Calculated properties

| Compound | Symmetry | Case | Functional | Remark | Result | measured |
|---|---|---|---|---|---|---|
| trigonal KIrTe2 | P-3m1, no. 164 | - | PBEsol | doubtful | average ε_∞ 12.72; isotropically averaged refractive index n(λ → ∞) 3.566 | - |
| AuRhS2 | R-3m | - | HSE06 | - | cell parameter a 3.552 Å; lattice constant c 20.79 Å; volumetric mass density 7.981 g/cc; average distance from each atom to its closest neighbor 2.315 Å | - |
| Mo2AlC | R-3m | - | HSE06 | - | computed energy gap 0.00 eV | - |
| monoclinic ordered Mg0.25Cd0.25Zn0.5S | Cm, no. 8 | +0.8% (001) biaxial strain | r²SCAN+SOC | - | volume 21.8 A^3/atom | - |
| cubic CrRh3 | Pm-3m, no. 221 | - | PBEsol | without LO-TO splitting | highest Γ-point phonon frequency 235 1/cm | - |
| hexagonal SrAgSb | P-6m2, no. 187 | - | LDA | without LO-TO splitting | highest Γ-point phonon frequency 189 1/cm | - |
| Sr2CuO3 | Immm | -1.2% biaxial strain in the (001) plane | HSE06 | - | lowest zone-center optical phonon frequency (negative if imaginary) 117.3 1/cm | - |
| hexagonal Ti4N2AsSb | P-6m2, no. 187 | - | HSE03 | - | N(E) within ~0.2 eV of E_F 0.382 states/eV per atom | - |
| 2H-NbS2 | - | +3% strain along [11-20], no Poisson relaxation | HSE06+D3(BJ) | without LO-TO splitting | highest Γ-point phonon frequency 425 1/cm | unstrained NbS2 (3-layer polytype, R3m): highest zone-centre phonon = 450 cm⁻¹ (Raman spectroscopy) |
| hexagonal CoPd5 | P-62m, no. 189 | +2.25% (10-10) biaxial strain | MEAM (force field) | - | volume 14.3 A^3/atom | - |
| In2Al2N3Sb | Cm | - | HISS+SOC | - | volume 16.4 A^3/atom | - |
| monoclinic La2HfZn3In6 | C2/m, no. 12 | - | PET-MAD-S 1.6 (machine-learned potential) | - | v_t (polycrystal) 1.837 km s⁻¹; Debye temperature from elastic wave velocities 213.5 K | - |
| YLuZrP3 | Cmcm | - | rev-vdW-DF2 | doubtful: it includes the strain energy of another functional's geometry | enthalpy of mixing ΔH_mix from the I4/mmm end members Y2ZrP3 and Lu2ZrP3 3.895 meV/atom | - |
| orthorhombic HfVPt2 | Imma, no. 74 | - | HSE06 | - | N(E) within ~0.4 eV of E_F 0.545 states/eV per atom; maximum phonon frequency at Γ (simulation cell) 253.7 1/cm | - |
| tetragonal CaLa2Zn | P4/mmm, no. 123 | - | HSE06 | - | c13 16.98 GPa; c33 35.49 GPa; c44 24.32 GPa; Poisson's ratio (Voigt–Reuss–Hill average) 0.214; longitudinal wave velocity of the polycrystalline aggregate 3.429 km s⁻¹; v_t (polycrystal) 2.069 km s⁻¹ | - |
| Rh2PdGa | I4/mmm | - | r2SCAN | - | ab-plane ρ × λ 7.900 10⁻¹⁶ Ω m²; product of resistivity and electron mean free path along the c direction 11.70 10⁻¹⁶ Ω m² | - |
| ZnCdSn3O8 | Cm | - | HSE06 | - | computed energy gap 3.03 eV | - |
| rutile SnO2 | - | +1.2% uniaxial deformation along [001] | WC | - | computed E_g (direct) 0.849 eV | SnO2 (P42/mnm): band gap = 3.6 eV (n-type) |
| triclinic BeZnSn2P2As2 | P1, no. 1 | constrained to the BeZnGe2P2As2 lattice | AM05 | - | computed energy gap 0.67 eV | - |
| rhombohedral Mg5ZnS3Se3 | R3, no. 146 | - | MACE-MPA-0 (machine-learned potential) | - | bulk modulus K 50 GPa | - |
| MgCd3SeTe3 | Amm2 | - | BEEF-vdW | - | conduction-band effective mass 0.08 m_0 | - |
| trigonal Al6P5As | P3m1, no. 156 | at p = 1 GPa | PET-OMAD-S+D3(BJ) (machine-learned potential) | - | volume 20.1 A^3/atom | - |
| hexagonal ZnO | P63mc, no. 186 | - | PBEsol | - | formation enthalpy -1.46 eV per atom | ZnO (zincite, P63mc): formation enthalpy = -348.28 kJ/mol (298 K) |
| Ag5Pt | Pmmm | - | vdW-DF-cx | - | N(E) within ~0.4 eV of E_F 0.315 states/eV per atom | - |